{"compound": "tetragonal Au₃Zr₄Na₂(001) surface", "space_group": "I4/mmm, #139", "method": "r2SCAN+rVV10", "γ_surf [J m-2]": 0.4}
{"compound": "orthorhombic rubidium tribromoplumbate", "space_group": "Cmcm, #63", "system": "Se replacing Br (Se_Br)", "method": "the study of a defect (r2SCAN+rVV10, against HSE06's band edges, with one trapped carrier's self-interaction removed)", "classical energy barrier to non-radiative capture at the defect [eV]": 0.42, "defect formation energy at mid-gap under the most favorable growth conditions [eV]": 0.44, "E_peak of the acceptor emission [eV]": 1.22}
{"compound": "orthorhombic TlFe₂Er₂", "space_group": "Cmmm, #65", "method": "r²SCAN", "atomic volume [Å^3/atom]": 21}
{"compound": "Si(001) + 1 Al + 2 O (structure 059077)", "method": "PBEsol", "total energy change from the initial state [eV]": -1.19}
{"compound": "monoclinic PtTe₅", "space_group": "C2/m, #12", "method": "r2SCAN+D4", "net spin moment [μB per atom]": 0.0}
{"compound": "monoclinic Ga₂CdAg₂S₅", "space_group": "P2₁, #4", "method": "r²SCAN", "atomic volume [Å^3/atom]": 22}
{"compound": "monoclinic CdK₂P₂O₇", "space_group": "C2, #5", "method": "a hybrid's calculation of manganese's light (HSE06 ΔSCF on r2SCAN+U's structure, scaled to measurement)", "emission energy Eem of Mn²⁺ [eV]": 2.09}
{"compound": "orthorhombic Ru₂CoDyB₂", "space_group": "Cmmm, #65", "method": "r²SCAN", "atomic volume [Å^3/atom]": 12}